Calculated properties

| crystal | symmetry | system | functional | remark | result | measured |
|---|---|---|---|---|---|---|
| NaIn | Fd-3m | +2.4% biaxial strain in the (001) plane | MACE-MPA-0 (machine-learned potential) | without LO-TO splitting | highest-frequency Γ mode without LO–TO splitting 158 1/cm | - |
| hexagonal lanthanum oxysulfide | - | (0001) plane strained biaxially by +4.5%, remaining dimensions unchanged | HSE06@PBE | - | calculated electronic band gap 4.41 eV | - |
| wurtzite gallium(III) nitride | P6$_3$mc, #186 | [0001] axis strained uniaxially by -2% | GGA-PBEsol | - | isotropic shear modulus μ (Hill approximation) 106.4 GPa; Young's modulus (Voigt–Reuss–Hill average) 271.1 GPa; elastic stiffness coefficient c$_{11}$ 350.1 GPa; elastic stiffness coefficient c$_{12}$ 136.4 GPa; elastic stiffness coefficient c$_{13}$ 110.8 GPa | unstrained GaN (P63mc): shear modulus 123 GPa (isotropic average of measured elastic constants), Young's modulus 320 GPa, C11 390 GPa (298 K); unstrained GaN (wurtzite, P63mc): C12 145 GPa (single crystal, bulk), C13 106 GPa (single crystal, bulk) |
| cubic potassium fluoride | Fm$\bar{3}$m, #225 | - | PET-OMAD-S (machine-learned potential) | - | compression modulus 31 GPa | bulk modulus 30.5 GPa (NaCl structure, 298 K, adiabatic) |
| rhombohedral AlBP$_2$ | R3m, #160 | biaxially strained by -1% in the (11$\bar{2}$0) plane | GGA-PBE | - | strain energy 2.600 meV/atom; mean in-plane stress σ$_∥$ (positive = tensile) -2.592 GPa | - |
| LiI | Fm-3m | - | GW (G0W0 from LDA) | - | calculated electronic band gap 6.21 eV | band gap 6.0 eV |
| tetragonal Na$_2$HgSe$_2$ | I4/mmm, #139 | - | r2SCAN meta-GGA | doubtful | hole effective mass m$_h$* harmonically averaged over directions 0.967 m₀ | - |
| B2 HfRu | - | - | WC | - | atomic volume 16.6 Å^3/atom | volume 16.90 Å³/atom (diffraction) |
| Li3Sb | Fm-3m | - | GGA-PBEsol | without LO-TO splitting | highest-frequency Γ mode without LO–TO splitting 344 1/cm | - |
| Zr2VCN2 | I4mm | - | PET-OMAD-S (machine-learned potential) | - | compression modulus 238 GPa | - |
| zinc-blende gallium(III) arsenide | - | [110] axis strained uniaxially by -2.4% | DFT-LDA | - | atomic volume 21.9 Å^3/atom | unstrained GaAs (F-43m): volume 22.59 Å³/atom (diffraction) |
| cubic WMoSi | F$\bar{4}$3m, #216 | - | GGA-PBEsol | - | DOS near E$_F$ (about ±0.2 eV) 0.729 states/eV per atom; Fermi velocity averaged over the Fermi surface 5.050 10⁵ m/s | - |
| trigonal TaWMoP$_3$ | P3m1, #156 | - | SevenNet-0 (machine-learned potential) | - | lowest optical phonon frequency at Γ (imaginary shown as negative) 82.10 1/cm | - |
| trigonal lead metaniobate | P$\bar{3}$1m, #162 | - | HSE03 | - | calculated electronic band gap 2.85 eV | - |
| tetragonal SnSi$_7$ | I$\bar{4}$2m, #121 | - | r2SCAN meta-GGA | - | atomic volume 21.6 Å^3/atom | - |
| hexagonal nickel carbide | P6$_3$22, #182 | using the Ni$_3$N cell parameters | GGA-PBEsol | - | ⟨d$_{NN}$⟩ 1.867 Å; ⟨d$_{NN}$⟩ (C site, 6-fold coordination) 1.867 Å | - |